Calculated properties

According to HSE06, CuIP4Se4 (Cmce, #64) has a calculated band gap of 2.48 eV. At the HSE06 level, alpha-barium pentafluoroaluminate shows a calculated least direct gap of 10.01 eV and a calculated band gap with spin-orbit coupling of 10.01 eV. At the r2SCAN+DMFT at 600 K with a fixed double counting, paramagnetic level, Cr4Si5Ti2 (Ibam, #72) shows a paramagnet's gap by DMFT of 0.0 eV, a mass enhancement by DMFT of 1.27, an electronic heat capacity coefficient γ by DMFT, per formula unit of 18.3 mJ/(mol K²), a largest instantaneous local moment along one axis by DMFT of 1.93 μB and a paramagnet's largest lasting local moment along one axis by DMFT of 0.30 μB. At the HSE06 level, HfSbTe (C2/m, #12) shows a net moment of 0.00 μB/atom. At the r2SCAN level, AsCuMg (F-43m, #216) shows a calculated band gap of 0.00 eV. At the r2SCAN level, the (10-11) surface of BiRu2O6 (P-31m) shows a surface energy of 0.83 J/m2. At the HSE06 level, ReO3-type calcium hexafluorozirconate shows a calculated band gap of 9.26 eV. According to r2SCAN, the (110) surface of MgAl2GeN4 (I-42m) has a surface energy of 2.22 J/m2. In the lab, ZnSnO3 (R-3) shows a band gap of 3.7 eV (powder, optical absorption). At the r2SCAN level, ilmenite-type zinc metastannate (R-3, #148) shows a calculated band gap of 2.20 eV. At the r2SCAN level, GaV8 (10-11) (R-3, #148) shows a surface energy of 2.39 J/m2. According to r2SCAN, Cr2MoV8 (111) (C2/m, #12) has a surface energy of 2.68 J/m2. According to r2SCAN, the (201) surface of TiB (Pnma) has a surface energy of 3.28 J/m2. According to PBEsol+DMFT at 600 K, ZnMn3O7 (R-3) has a magnetic ions' share of the states at the poorer edge of the gap by DMFT, taken as 0 if there is no gap or a wide band sets it of 44 % and a mean lasting moment of the Mn atoms by DMFT of 2.93 μB. According to r2SCAN, Co3FeGe (Cmcm, #63) (remark: the crystal is unstable) has an energy given off on taking up solid S of 1.21 eV per S atom. According to PBEsol+DMFT at 600 K with J = 0.2 eV, paramagnetic, calcite-type vanadium borate (j: 0.2, double counting: following, bands: pbesol, kelvin: 600) has a paramagnet's gap by DMFT of 2.19 eV, a paramagnet's largest lasting local moment along one axis by DMFT of 1.87 μB and a largest instantaneous local moment along one axis by DMFT of 2.05 μB. According to r2SCAN, full-Heusler Co2GaHf has a bulk modulus of 164 GPa. At the r2SCAN level, GeK2OS2 (010) (P2_1/c, #14) shows a surface energy of 0.14 J/m2. At the PBEsol level, Sc6Ni2Si (Immm) shows a bulk modulus of 84 GPa. According to r2SCAN, verbeekite (palladium diselenide) has a bulk modulus of 54 GPa. According to r2SCAN, B3W2 (114) (Imm2, #44) has a surface energy of 2.76 J/m2. At the r2SCAN level, MgAl10O16 (Cm) shows a shear modulus of 111 GPa and a Young's modulus of 282 GPa. At the r2SCAN+rVV10 level, anti-K2NiF4-type OP2Sr4 shows a density of 3.90 g/cm³, an energy above competing phases of -32 meV/atom and a cohesive energy of 4.34 eV/atom. According to r2SCAN+U, BiMn2O2(AsO4) (Pnma) has an energy of formation of -1.75 eV/atom. According to r2SCAN+rVV10, SrTe4Y2 (P2/m, #10) has a density of 5.06 g/cm³, an energy above competing phases of 17 meV/atom and a cohesive energy of 4.72 eV/atom. According to HSE06, Al2GeS (I-42d, #122) has a calculated band gap of 1.77 eV. According to r2SCAN, FeIr3 (Pm-3m, #221) has a bulk modulus of 307 GPa. At the r2SCAN+rVV10 level, Lu2Cu(SO4)2(TeO3)2 (P-1) shows an energy of formation of -2.01 eV/atom. At the the RPA on formation and cohesion (on r2SCAN's orbitals) level, Cu4InSc (F-43m, #216) (remark: from fcc In) shows a formation energy by the RPA of -0.305 eV per atom. According to HSE06, Al2Mg3Se6 (R-3m, #166) has a calculated band gap of 2.18 eV. According to r2SCAN+DMFT at 600 K, MgV4O10 (P-1) has a share of one kind of magnetic ion in the states at the poorer edge of the gap by DMFT of 64 %. According to the RPA on a reaction (on r2SCAN's orbitals), MgPRh2 (Pnma, #62) has an energy to give off solid Mg by the RPA of 0.79 eV per Mg atom. At the r2SCAN+rVV10 level, SeTe3 (C2/m, #12) shows a net moment of 0.00 μB/atom.